Computed values

As measured, AlNbO4 (C2/m) has a thermal conductivity of 2 W/(m K) (polycrystal, 90.6% dense, 298 K, laser flash with DSC heat capacity). aluminum niobate (space group I4₁md) (temperature: 300) was studied in Boltzmann equation in PET-MAD, on a structure that the potential relaxed and DFT didn't, where its average κL at 300 K (MLIP, BTE) equals 6.01 W m-1 K-1, its lattice thermal conductivity along the most conductive direction at 300 K from the Boltzmann transport equation with a machine-learned potential equals 6.04 W m-1 K-1, its lowest directional lattice thermal conductivity at 300 K from the Boltzmann transport equation with a machine-learning interatomic potential equals 6.00 W m-1 K-1, its lattice thermal conductivity anisotropy ratio κ_max/κ_min at 300 K (BTE, machine-learned potential) equals 1.01, its average lattice thermal conductivity without isotope scattering at 300 K from the Boltzmann transport equation with a machine-learned interatomic potential equals 6.01 W m-1 K-1 and its phonon ⟨Γ/ω⟩ at 300 K (MLIP, BTE) equals 3.44 %.